Formula & Space group & System & Theory & Volume per atom [Å^3/atom] & experiment \\
\hline
ordered Ni$_{2}$Si$_{0.5}$Ge$_{0.5}$ & #31 & - & DFT-r2SCAN & 11.1 & - \\
In$_{2}$Lu$_{6}$O & #225 & - & DFT-PBEsol & 22.4 & - \\
FeAlGe & P4/nmm & - & vdW-DF3-opt1 & 14.0 & - \\
permingeatite (Cu$_{3}$SbSe$_{4}$) & - & +1% [001] uniaxial strain & OFR2 & 22.3 & unstrained Cu3SbSe4 (I-42m): volume 22.59 Å³/atom (diffraction) \\
ZnCdMgSe$_{2}$S & #1 & P1-type order, 50% pairs of dissimilar atoms & DFT-HSE06 & 24.8 & - \\
Sn$_{2}$Y$_{2}$Ba$_{2}$O & #139 & - & rMS-RPBEl & 31.0 & - \\
MoMg$_{2}$O$_{5}$ & #63 & at p = 10 GPa & MACE-MPA-0 (machine-learned potential) & 11.5 & - \\
Al$_{2}$GaB$_{5}$N$_{8}$ & #156 & - & HSE06+D3(BJ) & 10.6 & - \\
ordered CrS$_{1.5}$Se$_{0.5}$ & #156 & (0001) plane strained biaxially by +1% & rev-vdW-DF2 & 17.0 & - \\
CaSeO4 & I41/a & - & DFT-r2SCAN & 12.5 & - \\
Ga$_{2}$Te$_{3}$ & #169 & - & DFT-PBEsol & 30.6 & - \\
Fe$_{6}$MnGe$_{6}$ & #191 & - & DFT-PBEsol & 12.8 & - \\